Computed values

r2SCAN+rVV10 predicts that trigonal SnTi$_{2}$Sr$_{3}$O$_{9}$ [P$\bar{3}$m1] (ε_[11$\bar{2}$0] = -3.6%, uniaxial) has a mean atomic volume of 12.1 Å³ per atom. N12 predicts that tetragonal AgCaSi$_{3}$ [I4mm] has a mean atomic volume of 17.7 Å³ per atom. MACE-MPA-0 (machine-learned potential) predicts that orthorhombic Nb$_{3}$B$_{4}$ [Immm] (under biaxial strain of -1.6% in the (100) plane) has a mean atomic volume of 10.4 Å³ per atom. Measurements on unstrained Nb3B4 (Immm) find a volume of 10.97 Å³/atom (diffraction). DFT-r2SCAN gives orthorhombic BeCsBr$_{2}$Cl [Cmc2$_{1}$] a mean atomic volume of 32.6 Å³ per atom. DFT-r2SCAN predicts that orthorhombic Sc$_{2}$SiO$_{5}$ [Cmc2$_{1}$] has a mean atomic volume of 11.5 Å³ per atom. PET-OMat-S (machine-learned potential) gives tetragonal AuInSb$_{2}$ [P$\bar{4}$m2] (remark: doubtful: it relaxed to a cell whose proportions differ from the given one's by over 8%) a mean atomic volume of 33.0 Å³ per atom. DFT-PBEsol gives rhombohedral WCd$_{2}$MgO$_{6}$ [R3] (P = 7.5 GPa) a mean atomic volume of 11.0 Å³ per atom. PET-OMat-S (machine-learned potential) gives CaMg6Sc [P-6m2] a mean atomic volume of 24.6 Å³ per atom. DFT-r2SCAN predicts that hexagonal NaGeSb [P6$_{3}$mc] (under biaxial strain of +1% in the (0001) plane) has a mean atomic volume of 28.2 Å³ per atom. DFT (LDA) predicts that CsCu2BiCl6 [R-3] (at 1 GPa) has a mean atomic volume of 29.3 Å³ per atom. r2SCAN+SOC predicts that LaAuGa2 [R-3m] (+1.5% biaxial strain in the (0001) plane) has a mean atomic volume of 22.4 Å³ per atom. SG4 gives hexagonal NaO [P$\bar{6}$m2] a mean atomic volume of 12.9 Å³ per atom. In experiments on NaO (P-62m), the volume is 12.48 Å³/atom (diffraction). r2SCAN+rVV10 gives Ni2AgCuIn2 [P3m1] (-2% biaxial strain in the (11-20) plane) a mean atomic volume of 14.5 Å³ per atom. PET-OMat-S+D3(BJ) (machine-learned potential) gives rhombohedral BiAs$_{3}$S$_{2}$Te$_{4}$ [R3m] a mean atomic volume of 25.9 Å³ per atom. r2SCAN+SOC predicts that ZrHfRu2 [P4/mmm] has a mean atomic volume of 17.1 Å³ per atom. r2SCAN+SOC predicts that rhombohedral In$_{3}$Al$_{2}$P$_{2}$Bi$_{3}$ [R3m] has a mean atomic volume of 30.7 Å³ per atom.